Rb2Mn2(SO4)3 (P213): calculated and measured properties

Density. Calculations give 3.53 g/cm³ with r²SCAN+U. Experiment gives 3.542 g/cm³ (langbeinite, X-ray density).

Volume. Calculations give 14.09 Å³/atom with r²SCAN+U. Measurements give 14.02 Å³/atom (294 K, diffraction).